First-principles data

formula; symmetry; system; functional; remark; result; lab value
Ga2Al3Sb4As; Cm; neutral Al interstitial, 30-atom cell, from the pure elements; SevenNet-0 (machine-learned potential); -; formation energy 1.2 eV; -
Ag2Ga2TeSe3; Fmm2; Mg substituting for Ga, 1 in 8; PET-OMat-S (machine-learned potential); -; substitution energy -0.9 eV; -
AlB3N4; -; sheet; DFT-PBEsol; -; ionization energy 5.7 eV; -
GeSi₉; R3m, #160; -; PET-MAD-S 1.6 (machine-learned potential); -; formation energy 0.0 eV/atom; -
boron nitride; F4̄3m, #216; -; GFN1-xTB (tight binding); -; volume 6 Å³/atom; volume 5.91 Å³/atom (diffraction)
Nb₂AlC MAX phase; -; -; DFT-PBE; -; density of states within about 0.4 eV of the Fermi level 0.352 states/eV per atom; -
CdZnO₂; P3m1, #156; (112̄0)-oriented surface, d_slab = 6.9 Å; WC; -; calculated band gap 0.9 eV; -
Sc₂AlN₃; P3̄m1, #164; -; DFT-PBE; -; "lattice constant a 3.103 Å; lattice constant c 15.09 Å"; -
θ-aluminium oxide; C2/m, #12; -; DFT (LDA); doubtful: it includes the strain energy of another functional's geometry; formation energy -3.4 eV/atom; Al2O3 (α, R-3c): formation enthalpy -1669.8 kJ/mol, or -3.4613 eV/atom (298 K)
GaAlN2; Cm; neutral Ga vacancy (site 2 of 3), 36-atom cell; DFT (LDA); -; "net spin moment of the cell 2.998 μB; largest spin moment on one atom 0.225 μB"; -
delafossite CuYO₂; R3̄m, #166; (112̄0)-oriented surface, d_slab = 5.3 Å; DFT-PBE; -; electron affinity 1.9 eV; -
Cs₃BrI₂; Cmmm, #65; (100)-oriented surface, d_slab = 6.3 Å; PBE0@PBE; -; calculated band gap 5.0 eV; -
PdSeS; Pca2₁, #29; (010)-oriented surface, d_slab = 11.4 Å; DFT-PBEsol; -; electron affinity 5.1 eV; -
ScAlN₂; R3̄m, #166; silicon substituting for aluminum (SiAl), sublattice concentration 1/7; DFT-PBEsol; -; substitution energy 1.5 eV; -
Sn5Si3Ge2; R3m; -; DFT-PBEsol; -; formation energy 0.2 eV/atom; -
FeAlF₅; Immm, #71; (100)-oriented surface, d_slab = 7.2 Å; DFT-PBEsol; -; ionization energy 4.4 eV; -
tin(IV) sulfide; I4̄2d, #122; (110)-oriented surface, d_slab = 5.7 Å; DFT (LDA); -; electron affinity 4.3 eV; SnS2 (P-3m1): electron affinity 4.2 eV
In₄Ga₄S₃Se₅; Pm, #6; -; r2SCAN+rVV10; -; volume 26 Å³/atom; -
Hf₃CN₂; P2₁/m, #11; -; optB88-vdW; -; calculated band gap 0.0 eV; -
VC; P-6m2; -; DFT-PBEsol; doubtful; density of states within about 0.2 eV of the Fermi level 0.880 states/eV per atom; -
SnGeSSe; Pmc21; sheet, 3 layers; DFT (LDA); -; calculated smallest direct gap 1.000 eV; -
pyrite-type copper diselenide; -; -; DFT-PBEsol; -; density of states within about 0.4 eV of the Fermi level 0.563 states/eV per atom; -
GeSi₅C₆; P3m1, #156; -; DFT-r2SCAN; -; "lattice constant a 3.102 Å; lattice constant c 15.24 Å"; -
HgZnSSe; R3m; (11-20) surface, 16.3 Å film; DFT-PBEsol; -; surface energy 0.3 J/m2; -
KCNS; Pbcm, #57; (010)-oriented surface, d_slab = 9.9 Å; DFT-r2SCAN; -; ionization energy 6.2 eV; -
Cu₃Sn; P6₃/mmc, #194; (0001)-oriented surface, d_slab = 4.3 Å; DFT-r2SCAN; -; "mean distance to the nearest neighbour 2.586 Å; distance between the film's outermost nuclei 2.484 Å; shortest distance between two atoms 2.524 Å"; -
Ti₂HfMoC₄; P2/m, #10; neutral hafnium-on-molybdenum antisite (HfMo), 32-atom simulation cell, with respect to the elemental phases; DFT-PBEsol; doubtful: it includes the strain energy of another functional's geometry; formation energy -1.8 eV; -
Ni3Ag3Sn2; P-4m2; Fe substituting for Ni (site 2 of 3), 16.7% Fe; WC; -; "density of states within about 0.4 eV of the Fermi level 0.602 states/eV per atom; spin polarisation near the Fermi level -13.32 %; net spin moment of the cell 2.505 μB; largest spin moment on one atom 2.530 μB"; -
Ge2Sc2SeTe4; Cm; -; PET-OMat-S (machine-learned potential); -; volume 29 Å³/atom; -
NaNbO3; R3c; -; DFT-PBEsol; -; volume 12 Å³/atom; volume 11.93 Å³/atom (84 K, diffraction)
AuAg; P-6m2; -; SevenNet-0 (machine-learned potential); -; volume 18 Å³/atom; -
Mg₂H₂O₃; P3̄m1, #164; freestanding sheet, 1-layer slab; HSE06@PBE; -; calculated smallest direct gap 4.254 eV; -